Simulation summary

With MACE-MPA-0 (machine-learned potential), we obtain for NiCuTi₄ in P4/mmm (at 4 GPa) a cell volume per atom of 14.7 A^3/atom. With DFT-PBEsol, we obtain for cubic copper nitride (+1.6% biaxial strain in the (110) plane) a cell volume per atom of 13.5 A^3/atom. In experiments on unstrained Cu3N (Pm-3m), the volume is 13.87 Å³/atom (diffraction). With GW (G0W0 from LDA), we obtain for PbFCl-type CaFCl (-1.2% biaxial strain in the (001) plane) a computed bandgap of 8.92 eV. Calculations on NiRh₄Sr₂P₃ in P-4m2 with PBEsol+DMFT yield a largest persistent d-electron local moment in the paramagnet of 0.229 μ_B, a largest instantaneous d-shell magnetic moment of 1.187 μ_B and a quasiparticle mass enhancement of 1.336. With DD-PBE0, we obtain for In₄PbBaO₈ in Pm a computed direct gap E_g,dir of 4.078 eV. With DFT-PBEsol, we obtain for V5W2 in I4/mmm a N(E) within ~0.2 eV of E_F of 1.213 states/eV per atom. Calculations on AlIn₂GaN₄ in I4/mmm with DFT-PBEsol yield a cell volume per atom of 10.9 A^3/atom. With r2SCAN+rVV10, we obtain for tin selenide in I4/mmm (on the lattice of PbSe) a mean nearest-neighbour (NN) spacing of 2.691 Å and an average of the 5 shortest interatomic distances from the Sn site of 3.001 Å. Calculations on Cu₂SrS₂ in P-3m1 with RPA@r2SCAN yield a heat of formation of -1.18 eV per atom. Calculations on Al₁₁InO₁₇ in P6₃/mmc with DFT-HSE06 yield a computed direct gap E_g,dir of 4.829 eV. Calculations on Ge₆Se₅Te in C2/m (-2% biaxial strain in the (010) plane) with DFT-r2SCAN yield a unit cell dimension a of 13.03 Å, a unit-cell edge length b of 4.063 Å, a cell length c of 11.32 Å, a density of 5.845 g/cc, a mean nearest-neighbour (NN) spacing of 2.674 Å and a minimum first-shell distance around Ge of 2.603 Å. With rVV10, we obtain for hexaiodobenzene in P2₁/c (-2.25% biaxial strain in the (001) plane) an effective mass of electrons of 0.56 mₑ. Calculations on ReNb₈ in I4/mmm with HSE12s yield a cell volume per atom of 17.4 A^3/atom. Calculations on wurtzite gallium phosphide in P6₃mc (+2.25% shear strain between [1-100] and [11-20]) with LMBJ yield an effective mass of electrons of 0.36 mₑ. Experiment gives unstrained GaP (zincblende, F-43m) an electron mass of 0.34 m_e. Calculations on Sn6SSe4Te in P3m1 with DFT-r2SCAN (remark: doubtful) yield a cell length c of 21.43 Å. Calculations on beta-bismuth ferrite (at 6 GPa) with DFT-r2SCAN (remark: not the ground state) yield a cell volume per atom of 11.7 A^3/atom. As measured, BiFeO3 (R3c) at ambient pressure has a volume of 12.47 Å³/atom (295 K, diffraction). Calculations on Y₂LaCaTe₄ in P2/m (+1.6% uniaxial strain along [001]) with DFT-r2SCAN yield a cell volume per atom of 31.3 A^3/atom. With PET-OMat-S (machine-learned potential), we obtain for CoIrScGe in F-43m (at 20 GPa) a cell volume per atom of 13.3 A^3/atom. With v2-sregTM, we obtain for TlFe₂Te₃ in Cmcm a computed bandgap of 0.00 eV. With DFT (LDA), we obtain for SnHgSe2 in P4/mmm a N(E) within ~0.2 eV of E_F of 0.254 states/eV per atom and a ⟨v_F⟩ of 7.937 10⁵ m/s. Calculations on Au₄AgBa₂Sb₃ in P-4m2 with DFT-r2SCAN yield a cell volume per atom of 26.0 A^3/atom. With SevenNet-0 (machine-learned potential), we obtain for CdZn3SnO6 in R3m an elastic tensor component C44 of 31.17 GPa, a ν_H of 0.386, a longitudinal wave velocity of the polycrystalline aggregate of 5.338 km/s, a transverse elastic wave velocity in the polycrystal of 2.297 km/s and a Debye temperature from elastic constants of 327.2 K. Calculations on moganite (silica) (+1.5% shear strain between [010] and [001]) with DFT-r2SCAN yield a hole effective mass m_h* harmonically averaged over directions of 3.092 mₑ, a total energy per atom referenced to zero strain of 0.127 meV atom⁻¹ and a τ of 0.199 GPa. With DFT-PBEsol, we obtain for RuSr₂LiO₆ in I4/m (remark: doubtful) a cell volume per atom of 11.7 A^3/atom.